Calculated properties

Task: estimate the DFT-PBE result for LaBiFe2O6 [R3].
Answer: maximum spin magnetic moment on a single atom 3.696 μ_B

Q: What does DFT-PBEsol give for a sheet of GeCrTe3?
A: The maximum spin magnetic moment on a single atom is 2.988 μ_B.

Q: What does r²SCAN+D3(BJ) give for an indium dopant on a germanium site (In_Ge) (site 2 of 2) in a sheet of As1 Ge1 Se1 (1 in 8)?
A: The maximum spin magnetic moment on a single atom is 0.063 μ_B.

Task: estimate the HSEsol result for trigonal Mo1 S1 Te3 V1 [P3m1, no. 156].
Answer: maximum spin magnetic moment on a single atom 1.396 μ_B

Q: What does revPBE give for Ca2Mn3O8 [C2/m]?
A: The maximum spin magnetic moment on a single atom is 2.450 μ_B.
Measurements on it find an ordered moment of 2 μB (for Mn, 4 K, neutron powder diffraction).

Q: What does B3LYP give for CuCrS2 [R3m] (under +3% of biaxial strain in the (0001) plane)?
A: The maximum spin magnetic moment on a single atom is 3.039 μ_B.
When unstrained CuCrS2 (R3m) is measured, the ordered moment is 2.37 μB (for Cr, by neutron diffraction).

Task: estimate the DFT-r2SCAN result for MnGeO₃ ilmenite.
Answer: maximum spin magnetic moment on a single atom 4.507 μ_B
In the lab, it shows an ordered moment of 4.6 μB (for Mn, 4.2 K, time-of-flight neutron powder diffraction).

Task: estimate the DFT (LDA) result for cubic Ni1 Si1 V1 [F4̄3m, no. 216].
Answer: maximum spin magnetic moment on a single atom 0.849 μ_B